With PBE+D3(BJ), we obtain for trigonal Se (space group P3₁21, trigonal) a mean atomic volume of 24 Å^3/atom. Experimentally, it has a volume of 26.10 Å³/atom (diffraction).
Calculations on tetragonal ordered AlP₀.₇₅As₀.₂₅ (space group I-42m, tetragonal) (+1% biaxial strain in the (001) plane) with DFT-PBEsol yield a mean atomic volume of 21 Å^3/atom.
Calculations on hexagonal MoSeTe (space group P-6m2, hexagonal) (-1% biaxial strain in the (0001) plane) with PBE+D3(BJ) yield a mean atomic volume of 21 Å^3/atom.
Calculations on orthorhombic Na₂CrO₂ (space group Immm, orthorhombic) with SevenNet-l3i5 (machine-learned potential) yield a mean atomic volume of 14 Å^3/atom.
With CHGNet 0.3.0+D3(BJ) (machine-learned potential), we obtain for rhombohedral AgBiS₂ (space group R-3m, rhombohedral) a mean atomic volume of 21 Å^3/atom. When AgBiS2 (P-3m1) is measured, the volume is 22.79 Å³/atom (diffraction).
With DFT-r2SCAN, we obtain for δ2-MoN a mean atomic volume of 10 Å^3/atom. Experimentally, MoN (P63mc) has a volume of 10.01 Å³/atom (diffraction).
With DFT-PBE, we obtain for trigonal PdAu₆CoIn₂ (space group P3m1, trigonal) (remark: not the ground state) a mean atomic volume of 20 Å^3/atom.
With DFT-PBE, we obtain for tetragonal Sr₂MnReBi₄ (space group I-4m2, tetragonal) (remark: doubtful) a mean atomic volume of 29 Å^3/atom.
Calculations on rhombohedral ordered Sn₀.₂Si₀.₃Ge₀.₅ (space group R3m, rhombohedral) with PET-MAD-S 1.6 (machine-learned potential) yield a mean atomic volume of 24 Å^3/atom.
Calculations on tetragonal Ba₂SnTiO₆ (space group P4/mmm, tetragonal) (+3% uniaxial strain along [100]) with DFT-PBE yield a mean atomic volume of 14 Å^3/atom.
Calculations on tetragonal Sr₂SnTiO₆ (space group P4/mmm, tetragonal) with DFT-PBEsol yield a mean atomic volume of 13 Å^3/atom.
Calculations on trigonal BeZn₃O₄ (space group P3m1, trigonal) with MACE-MPA-0+D3(BJ) (machine-learned potential) yield a mean atomic volume of 11 Å^3/atom.
Calculations on tetragonal Bi₂O₂Se (space group I4/mmm, tetragonal) with PET-OMat-S (machine-learned potential) yield a mean atomic volume of 19 Å^3/atom. Measurements on it find a volume of 18.49 Å³/atom (diffraction).
Calculations on CsCl-type CsAu (space group Pm-3m) with PET-OMat-S (machine-learned potential) yield a mean atomic volume of 42 Å^3/atom. As measured, CsAu (Pm-3m) has a volume of 38.71 Å³/atom (diffraction).
With DFT-PBE, we obtain for hcp La (space group P6₃/mmc, hexagonal) a mean atomic volume of 38 Å^3/atom. As measured, La (Fm-3m) has a volume of 37.03 Å³/atom (diffraction).
With DFT-PBEsol, we obtain for tetragonal Sr₃Sn₂Te₇ (space group I4/mmm, tetragonal) (at 2 GPa) a mean atomic volume of 33 Å^3/atom.
Calculations on monoclinic Hf₂Zr₅CN₆ (space group Cm, monoclinic) (+1.2% biaxial strain in the (001) plane) with PET-OMat-S (machine-learned potential) yield a mean atomic volume of 12 Å^3/atom.
With LAK, we obtain for Pb2SSe (space group P4/mmm) (+1% uniaxial strain along [001]) a mean atomic volume of 30 Å^3/atom.
With MACE-MPA-0 (machine-learned potential), we obtain for monoclinic TiSiO₄ (space group C2, monoclinic) (+0.5% biaxial strain in the (100) plane) a mean atomic volume of 19 Å^3/atom.
With DFT-PBE, we obtain for hexagonal Zr₅CoSb₃ (space group P6₃/mcm, hexagonal) a mean atomic volume of 21 Å^3/atom.
Calculations on cubic Co₇Ru (space group Im-3m, cubic) with DFT (LDA) yield a mean atomic volume of 11 Å^3/atom.
Calculations on monoclinic ordered Mg₀.₂₅Hg₀.₇₅Te (space group Pm, monoclinic) with DFT-PBEsol yield a mean atomic volume of 34 Å^3/atom.
Calculations on tetragonal GeSb₂Se₄ (space group I-4m2, tetragonal) (at 3 GPa) with DFT-PBE yield a mean atomic volume of 25 Å^3/atom.
With DFT-PBE, we obtain for hexagonal CaZn₅ (space group P6/mmm, hexagonal) a mean atomic volume of 18 Å^3/atom.